## ordered Ba0.5Sr0.5ZrO3 (No. 25)
DFT (LDA) results
volume: 14.1 Å³ per atom

## HfZrCoP (Pm)
DFT (LDA) results
volume: 15.6 Å³ per atom

## BaB6 (No. 221)
DFT-PBE results
volume: 11.1 Å³ per atom
measured: volume 11.11 Å³/atom (diffraction)

## ordered W0.75Mo0.25S2 (No. 25), -0.8% equibiaxial strain in (010)
GFN1-xTB (tight binding) results
volume: 16.9 Å³ per atom

## ordered GaP0.2As0.8 (No. 82)
DFT-PBE results
volume: 23.1 Å³ per atom

## Ni2PCl (No. 115)
PET-OMat-S (machine-learned potential) results
volume: 15.7 Å³ per atom

## Bi2O2S (No. 139)
MACE-MPA-0 (machine-learned potential) results
volume: 17.9 Å³ per atom

## B2NSb (R3m)
PET-OMAD-S (machine-learned potential) results
volume: 11.8 Å³ per atom

## FePdB2 (No. 38), +2.4% equibiaxial strain in (001)
PET-OMat-S (machine-learned potential) results
volume: 9.4 Å³ per atom

## ordered Cs0.5K0.5I (No. 164)
MACE-MPA-0 (machine-learned potential) results
volume: 53.0 Å³ per atom

## InGaAl4N6 (No. 156)
SevenNet-0 (machine-learned potential) results
volume: 11.7 Å³ per atom

## Hf3VO8 (No. 65)
CHGNet 0.3.0 (machine-learned potential) results
volume: 10.7 Å³ per atom

## Ge2Si3 (R-3m), +4.5% biaxial strain in the (11-20) plane
DFT-PBE results
volume: 23.3 Å³ per atom

## Pt3PdSi4 (No. 6), -2.4% equibiaxial strain in (001)
PET-OMat-S (machine-learned potential) results
volume: 14.9 Å³ per atom

## ScInYGaN4 (P2/m)
PET-OMat-S (machine-learned potential) results
volume: 12.5 Å³ per atom

## perovskite NaMgF3 (No. 62)
SevenNet-l3i5 (machine-learned potential) results
volume: 11.7 Å³ per atom
measured: volume 11.15 Å³/atom (4 K, diffraction)

## VTe2 (No. 205)
DFT-PBEsol results
volume: 24.3 Å³ per atom
measured: VTe2 (C2/m): volume 24.47 Å³/atom (diffraction)

## HfSnSi2O8 (No. 119), -2.4% equibiaxial strain in (001)
DFT-PBEsol results
volume: 10.4 Å³ per atom

## cubic WO3, uniaxial [001] strain of +1%
rev-vdW-DF2 results
volume: 13.8 Å³ per atom
measured: unstrained WO3 (P21/c): volume 13.22 Å³/atom (diffraction)

## In2TaVO8 (No. 38), uniaxial [010] strain of -1.2%
DFT-PBEsol results
volume: 14.2 Å³ per atom

## MgCd2 (C2/m), -1% biaxial strain in the (001) plane
MACE-MPA-0 (machine-learned potential) results
volume: 21.6 Å³ per atom

## ZrSiO4 (No. 216), -0.5% equibiaxial strain in (110)
rigid-ion Morse (force field) results
volume: 24.3 Å³ per atom
measured: unstrained ZrSiO4 (I41/amd): volume 10.86 Å³/atom (diffraction)

## NbCoSn (F-43m), -1.5% biaxial strain in the (001) plane
DFT-PBE results
volume: 17.3 Å³ per atom
measured: unstrained NbCoSn (F-43m): volume 17.53 Å³/atom (diffraction)

## CoTaSe2Te2 (No. 187)
rVV10 results
volume: 23.5 Å³ per atom

## ordered Si0.125Ge0.875 (No. 215)
DFT-PBE results
volume: 23.3 Å³ per atom

## AgAlO2 (No. 160), under 3 GPa
DFT (LDA) results
volume: 10.2 Å³ per atom
measured: AgAlO2 (P63/mmc) at ambient pressure: volume 11.09 Å³/atom (diffraction)

## wurtzite ZnO, uniaxial [0001] strain of +0.5%
DFT-PBE results
volume: 12.4 Å³ per atom
measured: unstrained ZnO (P63mc): volume 11.90 Å³/atom (293 K, diffraction)

## AgCu5Sn2 (No. 6), uniaxial [001] strain of +2.4%
DFT (LDA) results
volume: 14.2 Å³ per atom

## PdTe2 (No. 205)
rVV10 results
volume: 25.9 Å³ per atom
measured: PdTe2 (P-3m1): volume 23.90 Å³/atom (113 K, diffraction)

## Ti2Ta2NbCo5 (No. 123)
DFT-PBE results
volume: 13.7 Å³ per atom

## Zr5CuSn3 (No. 193)
DFT-r2SCAN results
volume: 21.1 Å³ per atom

## TiWRuPt (P4mm)
PET-OMat-S (machine-learned potential) results
volume: 15.6 Å³ per atom